crystal; symmetry; case; theory; remark; result; measured
SrY2O4; Cmcm; (001) surface, ending in O over Y, from the bulk band edges; r2SCAN; -; electron affinity 1.80 eV; -
ScPu2Cl6; C2/m; -; r²SCAN+rVV10; -; "theoretical layer band gap 0.00 eV; theoretical layer gap of one spin 4.73 eV"; -
V5Se4; C2/m; dilute Mn solute; r2SCAN; it replaces V; "heat of solution at saturation 0.71 eV; change of volume 1.5 Å³ per solute atom; solute moment 4.0 μB"; -
Rb2Cd(SeO3)2; R-3m, no. 166; point defect Cd_i, under the most favorable growth conditions for the defect; r²SCAN with HSE06 band edges; further charges may be stable; formation energy with Fermi level in mid gap 3.61 eV; -
MoTe2; P-6m2; (0001) surface, ending in Te over Mo, Te, Te, Mo, Te and Te, from the bulk band edges; HSE06; -; electron affinity 3.84 eV; MoTe2 (P63/mmc): electron affinity 4.14 eV (film, 5.6 nm, UPS valence edge combined with the Tauc gap)
MgCdZn2S4; I-42m; (102) surface, ending in MgCdZn2S4 over MgCdZn2S4, from the bulk band edges; r2SCAN; -; electron affinity 3.81 eV; -
Mg2Pd3Cu; P-3m1, no. 164; (10-10) facet, MgPd-terminated, with PdCu beneath; r2SCAN; -; "outer atoms move out from slab middle (Mg) 0.03 Å; outer atoms move out from slab middle (Pd) -0.21 Å"; -
3R-WSe2; -; (0001) facet, Se-terminated, with W beneath, from the bulk band edges; HSE06; -; electron affinity 3.58 eV; WSe2 (P63/mmc): electron affinity 4 eV (n-type)